DFT results

crystal & symmetry & system & theory & remark & result & observed \\
\hline
Na2CdSnBr6 & No. 146 & neutral bromine monovacancy (site 2 of 2), 30-atom cell, from the pure elements & DFT-PBEsol & doubtful & formation energy 2.91 eV & - \\
Mo3ReS6Se2 & Pmm2 & neutral Mo vacancy (next to 2 S and 4 Se), 24-atom cell, from the pure elements & MS1 & doubtful: it includes the strain energy of another functional's geometry & formation energy 5.59 eV & - \\
Cs2CdNiF6 & No. 225 & neutral interstitial fluorine, 30-atom cell, from the pure elements & hybrid DFT (HSE06) & not the ground state; doubtful: it includes the strain energy of another functional's geometry & formation energy 1.90 eV & - \\
Ca3Au8Sn3 & No. 2 & neutral gold monovacancy (10-fold site), 28-atom cell, from the pure elements & SevenNet-0 (machine-learned potential) & - & formation energy 0.48 eV & - \\
Ti3Zn2N & P4132 & neutral H interstitial, 24-atom cell & DFT-PBEsol & - & density of electronic states g(E) within roughly 0.4 eV on either side of the Fermi level 0.824 states/eV per atom & - \\
CsCuCoS2(100) surface & No. 119 & 5.7 Å film & MACE-MPA-0 (machine-learned potential) & - & surface energy γ 0.33 J/m2 & - \\
YNiIn2(001) surface & No. 63 & 10.9 Å film & DFT (r2SCAN) & - & density of electronic states g(E) within roughly 0.2 eV on either side of the Fermi level 0.736 states/eV per atom & - \\
C14 Laves phase Mg2Cu3Si & - & - & DFT-PBEsol & - & enthalpy of formation -0.27 eV/atom & - \\
Zr2Nb2CN3(11-20) surface & No. 160 & 6.4 Å film & hybrid DFT (HSE06) & - & density of electronic states g(E) within roughly 0.2 eV on either side of the Fermi level 0.297 states/eV per atom & - \\
BaMnN3 & Cmcm & (100) surface, 4.2 Å film & DFT-PBEsol & - & workfunction 2.37 eV & - \\
NbNi3 & - & (001)-oriented film, about 14 Å thick & DFT (r2SCAN) & - & density of electronic states g(E) within roughly 0.2 eV on either side of the Fermi level 0.614 states/eV per atom & - \\
Ba2SH2 & No. 164 & arsenic at the sulfur position, 1 in 6 & hybrid DFT (HSE06) & doubtful: the run may have ended in a false, metastable or unconverged electronic or spin state & calculated largest gap near EF 1.383 eV; calculated energy gap between occupied and unoccupied states 0.765 eV & - \\
Ti6Ir7Al16 & No. 225 & vanadium at the titanium position, 1 in 6 & hybrid DFT (HSE06) & - & density of electronic states g(E) within roughly 0.4 eV on either side of the Fermi level 0.292 states/eV per atom & - \\
CmCl3(10-10) surface & No. 176 & 12.7 Å film & HSE12 & - & net spin moment 1.75 μ_B/atom & - \\
MoPt4(100) surface & No. 87 & 12.4 Å film & DFT (r2SCAN) & - & surface energy γ 2.59 J/m2 & - \\
Ti3Nb2Ru5(110) surface & No. 123 & 6.5 Å film & SOGGA & doubtful & density of electronic states g(E) within roughly 0.2 eV on either side of the Fermi level 0.746 states/eV per atom & - \\
YTaCo4B4 & No. 123 & - & hybrid DFT (HSE06) & - & density of electronic states g(E) within roughly 0.4 eV on either side of the Fermi level 0.328 states/eV per atom & - \\
La2Pt4AuSn3 & No. 115 & neutral hydrogen interstitial, 30-atom cell & WC & - & density of electronic states g(E) within roughly 0.4 eV on either side of the Fermi level 0.566 states/eV per atom & - \\
Hg2PCl2 & No. 12 & silver at the mercury position (next to 1 Cl and 1 P), 1 in 12 & DFT-PBEsol & - & total magnetic moment per cell 0.999 Bohr magnetons; largest atomic spin magnetic moment 0.258 Bohr magnetons & - \\
Pd2Au5Zn & No. 55 & nickel at the gold position (site 3 of 3), 1 in 20 & r²SCAN+rVV10 & - & density of electronic states g(E) within roughly 0.4 eV on either side of the Fermi level 0.357 states/eV per atom & - \\
β-InSe & P63/mmc & Ti substituting for Se, 1 in 16 & hybrid DFT (HSE06) & - & calculated largest gap near EF 0.601 eV; calculated energy gap between occupied and unoccupied states 0.601 eV & undoped InSe (P63/mmc): band gap 1.34 eV (single crystal, 17 K, optical absorption edge) \\
ordered In0.25Al0.75N & No. 160 & - & hybrid DFT (HSE06) & - & calculated Eg^dir 2.532 eV & - \\
Mg6RhAg(100) surface & No. 139 & 6.8 Å film & r²SCAN+SOC & - & calculated bandgap energy 0.00 eV & - \\
ScTeI & P3m1 & sheet, 2 layers & DFT (LDA) & - & calculated bandgap energy 0.73 eV & - \\
Hf5AlPb2(101) surface & No. 140 & 4.9 Å film & DFT-PBEsol & - & density of electronic states g(E) within roughly 0.2 eV on either side of the Fermi level 1.092 states/eV per atom & - \\
Ba2Sc2O5 & No. 15 & - & hybrid DFT (HSE06) & - & calculated largest gap near EF 4.793 eV; calculated energy gap between occupied and unoccupied states 4.793 eV & - \\
Ga19Pb2N9P12 & No. 1 & close pair & vdW-DF2 & - & calculated energy gap between occupied and unoccupied states 0.000 eV & - \\
VWMoGe6 & Fmm2 & (100) surface, 9.3 Å film & DFT (r2SCAN) & - & workfunction 4.32 eV & - \\
Ga9NAs8 & No. 157 & neutral gallium monovacancy (site 2 of 4), 36-atom cell, from the pure elements & hybrid DFT (HSE06) & doubtful: it includes the strain energy of another functional's geometry & formation energy 3.62 eV & - \\
Cs3TeO4F & No. 215 & neutral tellurium monovacancy, 36-atom cell, from the pure elements & SevenNet-l3i5 (machine-learned potential) & - & formation energy 10.85 eV & - \\
BaI2O6(010) surface & No. 15 & 7.9 Å film & DFT (r2SCAN) & - & IP 6.92 eV & - \\
MoWO4F4 & No. 12 & - & rev-vdW-DF2 & - & cell volume per atom 13.0 A^3/atom & - \\